Computed values

SnGe3Si2N8 in Pm | PBE+D3(BJ) | cell volume per atom: 12.3 Å³ per atom
cubic Li$_2$RhGa in F$\bar{4}$3m, +1.5% biaxial strain in the (001) plane | PET-OMat-S (machine-learned potential) | cell volume per atom: 13.6 Å³ per atom; vs measured: unstrained Li2RhGa (F-43m): volume = 13.72 Å³/atom (diffraction)
RuPdNi2Si4 in Pm, +1.5% uniaxial strain along [010] | PET-OMAD-S (machine-learned potential) | cell volume per atom: 13.0 Å³ per atom
trigonal Al$_5$BN$_6$ in P3m1 | DFT-PBE | cell volume per atom: 9.9 Å³ per atom